Computed values

| crystal | symmetry | case | experiment | functional | remark | result |
|---|---|---|---|---|---|---|
| Ir2PtNiAl2 | P4mm | - | - | PET-OMat-S (machine-learned potential) | - | Voigt–Reuss–Hill shear modulus 87.84 GPa; Young's modulus (Voigt–Reuss–Hill average) 232.3 GPa; c11 306.4 GPa; c12 156.3 GPa; c13 188.9 GPa; c33 281.1 GPa |
| SrNiAgZn2 | Cmcm | - | - | DFT (PBEsol) | - | compression modulus 69 GPa |
| LiZnP | P4/nmm | - | LiZnP (F-43m): highest zone-centre phonon = 363 cm⁻¹ (Raman scattering) | PET-OMat-S (machine-learned potential) | without LO-TO splitting | top zone-centre optical mode 368 cm⁻¹ |
| Ag2InBSe4 | I-4 | - | - | r²SCAN-L | - | electron band mass 0.11 mₑ |
| Hg2Cd2Se3Te | Pm | ε_biax = +0.75% in the (100) plane | - | r2SCAN meta-GGA | - | strain energy 0.825 meV atom⁻¹; average in-plane stress (σ_xx + σ_yy)/2 (tensile > 0) 0.572 GPa |
| CoPt3 | Pm-3m | - | - | DFT-LDA | - | min. optical phonon freq. at Γ (imag. as negative) 124.8 cm⁻¹ |
| Mn3SnGe2 | P6/mmm | - | - | DFT (PBEsol) | - | net spin moment 0.94 μ_B/atom |
| In4NP3 | R3m | - | - | rev-vdW-DF2 | doubtful: it includes the strain energy of another functional's geometry | enthalpy of formation -0.03 eV/atom |
| Li2HgSiSe3Te | Cm | - | - | r2SCAN meta-GGA | - | cell volume per atom 25.5 A^3/atom |
| LaSc2Ga3 | P4/mmm | ε_biax = +0.8% in the (001) plane | - | DFT (PBEsol) | without LO-TO splitting | top zone-centre optical mode 227 cm⁻¹ |
| Fe4AsP | Imma | - | - | HSE06 hybrid DFT | not the ground state; doubtful: the cell isn't fully relaxed | density of electronic states g(E) within roughly 0.4 eV on either side of the Fermi level 0.349 states/eV per atom; spin polarization near E_F -28.89 %; largest atomic spin magnetic moment 3.424 Bohr magnetons |
| Sc3AuIn2Al3 | P-62m | - | - | r2SCAN meta-GGA | - | electrical resistivity at 300 K 43.3 micro-ohm cm |
| AlN | F-43m | ε_[110] = -2%, uniaxial | unstrained AlN (hexagonal, P63mc): density = 3.28 g/cm³ | r2SCAN meta-GGA | - | mass per unit volume 3.300 g cm⁻³; average distance from each atom to its closest neighbor 1.881 Å; shortest bond length from N to its first coordination sphere 1.881 Å; longest N bond length in the first coordination shell 1.890 Å; mean ε_trans 0.445 % |
| BaSr3AsGe3 | Pmm2 | - | - | DFT (PBEsol) | - | density of electronic states g(E) within roughly 0.2 eV on either side of the Fermi level 0.616 states/eV per atom; Voigt–Reuss–Hill shear modulus 24.59 GPa; Young's modulus (Voigt–Reuss–Hill average) 60.75 GPa; VRH Poisson's ratio 0.235; polycrystalline P-wave velocity 3.761 km s⁻¹; transverse wave speed c_T in a polycrystalline solid 2.213 km s⁻¹ |
| VGaF6 | R-3 | - | - | HSE12s | - | net spin moment 0.25 μ_B/atom |
| Y5N4 | R-3m | - | - | vdW-DF3-opt2 | - | density of electronic states g(E) within roughly 0.2 eV on either side of the Fermi level 0.266 states/eV per atom |
| CsRbNa2TiTe4 | P2 | - | - | PET-MAD-S 1.6+D3(BJ) (machine-learned potential) | - | highest phonon frequency at q = 0 for the cell used in the calculation 286.9 cm⁻¹; excess enthalpy over a mechanical mixture of C222 Cs2Na2TiTe4 and C222 Rb2Na2TiTe4 -0.227 meV atom⁻¹ |
| CaMg3O4 | Cmmm | - | - | vdW-DF-cx | - | cell volume per atom 10.7 A^3/atom |
| CCl2F2 | Fdd2 | pressurized to 1.5 GPa | - | r²SCAN+D3(BJ) | - | cell volume per atom 17.2 A^3/atom |
| Mn5Si | Cmmm | - | - | DFT (PBEsol) | - | cell volume per atom 10.6 A^3/atom |
| LaZrSbO6 | P312 | - | - | r²SCAN+D3(BJ)-ATM | - | electron band mass 0.59 mₑ |
| MoIrSi | Imma | - | - | MACE-MPA-0 (machine-learned potential) | - | enthalpy of formation -0.26 eV/atom |
| MgPt6Zn | Fm-3m | - | - | rSCAN | - | enthalpy of formation -0.49 eV/atom |
| SnBr2I2 | C2/c | pressurized to 1.5 GPa | - | r²SCAN+D3(BJ) | - | cell volume per atom 36.3 A^3/atom |